Simulation summary

DFT-HSE06 run on C12H16N2 in P21/c finished: computed smallest valence-to-conduction band separation at the same k-point = 7.00 eV, computed SOC-corrected band gap = 6.98 eV
r2SCAN+rVV10 run on C18H10Cl2 in P-1 finished: computed smallest valence-to-conduction band separation at the same k-point = 1.24 eV
GW (G0W0 from r2SCAN) run on BaSbF7 in P-1 finished: computed smallest valence-to-conduction band separation at the same k-point = 8.02 eV, VBM quasiparticle weight Z = 0.80, quasi-particle pole strength at the conduction band bottom = 0.87, computed SOC-corrected band gap = 8.02 eV, computed lowest direct energy gap with spin–orbit effects = 8.02 eV
DFT-HSE06 run on Au3K5Rb2O2 in I4/mmm finished: computed smallest valence-to-conduction band separation at the same k-point = 1.60 eV, computed SOC-corrected band gap = 1.47 eV, computed lowest direct energy gap with spin–orbit effects = 1.55 eV
DFT-HSE06 run on PdCs2Sb2 in Cmcm finished: computed smallest valence-to-conduction band separation at the same k-point = 1.47 eV, computed SOC-corrected band gap = 1.25 eV, computed lowest direct energy gap with spin–orbit effects = 1.42 eV
DFT-HSE06 run on TiCs2I2Br4 in I4/mmm finished: computed smallest valence-to-conduction band separation at the same k-point = 2.17 eV, computed SOC-corrected band gap = 1.89 eV, computed lowest direct energy gap with spin–orbit effects = 1.94 eV; vs expt.: TiCs2I2Br4 (alloy, Fm-3m): optical gap 1.13 eV (indirect optical onset)
DFT-HSE06 run on Rb2CrCl5·H2O in Pnma finished: computed smallest valence-to-conduction band separation at the same k-point = 4.24 eV
DFT-HSE06 run on Ba4LuIr3O12 in R-3m finished: computed smallest valence-to-conduction band separation at the same k-point = 0.76 eV